Crystal; Symmetry; System; Theory; Remark; Result; observed
Zr2MoTiSi4; Pm; -; hybrid DFT (HSE06); -; N(E) within ~0.2 eV of EF 0.359 states/eV per atom; -
Cu2ZnSiSe2Te2; Fmm2; under uniaxial strain of +2% in the [001] direction, other dimensions fixed; PET-OMAD-S (machine-learned potential); without LO-TO splitting; highest phonon wavenumber at q = 0 (without LO–TO splitting) 358 cm⁻¹; -
ZrSi3C4; Amm2; -; GFN1-xTB (tight binding); -; θD from the mean sound velocity 621.4 K; -
LaAlSeS; Pm; +0.8% (001) biaxial strain; DFT (r2SCAN); without LO-TO splitting; highest phonon wavenumber at q = 0 (without LO–TO splitting) 325 cm⁻¹; -
Mg2BeTe3; Cc; -; MACE-MPA-0 (machine-learned potential); -; ΔHf -0.70 eV atom⁻¹; -
KMgAuSe2; P2/c; -; optB88-vdW; doubtful; orientationally averaged effective hole mass (harmonic average) 0.894 m0; -
Li2SiS3; Cmc21; pressure: 8 GPa; WC; -; computed Eg (direct) 3.069 eV; -
L12 MnPt3; Pm-3m; -; PBEsol+SOC; -; "N(E) within ~0.4 eV of EF 0.826 states/eV per atom; maximum atom-resolved spin moment 3.653 μB; magnitude of the largest atomic orbital magnetic moment 0.019 μB"; ordered moment = 3.6 μB (Cu3Au type, for Mn, 77 K, atomically ordered)
La3ZnN3; P4/mmm; -; DFT (r2SCAN); -; ΔHf -1.23 eV atom⁻¹; -
MgZr3; I4/mmm; -; BEEF-vdW; doubtful; average Fermi velocity 2.430 10⁵ m/s; -
Ba2SeH2; P-3m1; pressure: 4 GPa; MACE-MPA-0 (machine-learned potential); -; average volume per atom 25.0 A^3/atom; -
Sr3PbTe4; Pmmm; -; hybrid DFT (HSE06); -; computed Eg (direct) 2.206 eV; -
CsKNaSb; P-3m1; -1.5% strain applied along the [11-20] axis; DFT (r2SCAN); without LO-TO splitting; highest phonon wavenumber at q = 0 (without LO–TO splitting) 152 cm⁻¹; -
YScAl2N4; P4/mmm; -; PET-OMat-S (machine-learned potential); -; ΔHf -1.21 eV atom⁻¹; -
SrGe4Se2S3; Immm; -; PET-OMAD-S (machine-learned potential); -; lowest q = 0 optical phonon frequency ν_opt (minus sign if imaginary) -116.2 cm⁻¹; -
Cu2InAlSeS3; P1; -; PET-OMAD-S+D3(BJ) (machine-learned potential); -; ΔHf -0.64 eV atom⁻¹; -
MgZnSSe; R3m; -; DFT (PBEsol); -; static dielectric constant κ 8.5; -
Nb3MoS8; R3m; -3% (0001) biaxial strain; r2SCAN+D3(BJ); -; "N(E) within ~0.4 eV of EF 0.549 states/eV per atom; E_strained − E_unstrained 29.59 meV per atom; average of the two in-plane principal stresses (tension taken as positive) -8.722 GPa"; -
Ti2RuAgAl2; P-6m2; -; SCAN+rVV10; -; average volume per atom 15.1 A^3/atom; -
Zn2C; P-3m1; -; r2SCAN-L; -; ΔHf 0.86 eV atom⁻¹; -
Hf2MoPt; Fm-3m; -; HSEsol; -; "N(E) within ~0.2 eV of EF 0.264 states/eV per atom; average Fermi velocity 4.190 10⁵ m/s"; -
Ba4Si2SeS7; P1; -; hybrid DFT (HSE06); doubtful: it includes the strain energy of another functional's geometry; ΔHf -1.79 eV atom⁻¹; -
WCu2In; P4/mmm; -; hybrid DFT (HSE06); -; "elastic constant C13 132.2 GPa; elastic constant C33 162.6 GPa; elastic constant C44 104.5 GPa; Poisson's ratio νH in the Hill approximation 0.314; longitudinal wave velocity of the polycrystalline aggregate 4.510 km s⁻¹; speed of sound (shear waves, polycrystal) 2.349 km s⁻¹"; -
Ta2AlGaB2; Pm; -; SG4; -; "N(E) within ~0.4 eV of EF 0.361 states/eV per atom; ΔE_mix vs. Cmcm TaAlB and Cmcm TaGaB -5.085 meV per atom"; -
scandium arsenate; P2/c; -; DFT (PBEsol); -; me* 0.85 m0; -
Sc2HfGa; P4/mmm; -; DFT (r2SCAN); -; "ρλ figure of merit for basal-plane transport 10.72 10⁻¹⁶ Ω m²; ρ0λ along c 23.40 10⁻¹⁶ Ω m²"; -
Cs3ClI2; P-3m1; -; DFT (PBEsol); -; static dielectric constant κ 5.8; -
Nb3Ru; Immm; -; DFT (r2SCAN); -; "lattice parameter along the a axis 3.220 Å; unit-cell edge length b 4.543 Å; unit cell dimension c 9.177 Å; density 9.396 g cm⁻³; average nearest-neighbor distance ⟨dNN⟩ 2.778 Å"; -
Ba2CuSeO6; Fm-3m; -; PET-OMat-S (machine-learned potential); doubtful: the cell is unstable against strain in DFT; "elastic constant C11 18.87 GPa; elastic constant C12 145.5 GPa; elastic constant C44 76.23 GPa"; -
PtAl7; Fm-3m; -; DFT (r2SCAN); doubtful; N(E) within ~0.2 eV of EF 0.409 states/eV per atom; -
zinc-blende MgSe; F-43m; at 1.5 GPa; PET-OMAD-S (machine-learned potential); -; compression modulus 53 GPa; MgSe (Fm-3m): bulk modulus = 62.8 GPa (powder, energy-dispersive X-ray diffraction under pressure)
MgYAu2; P63/mmc; -; vdW-DF; doubtful: it includes the strain energy of another functional's geometry; ΔHf -0.79 eV atom⁻¹; -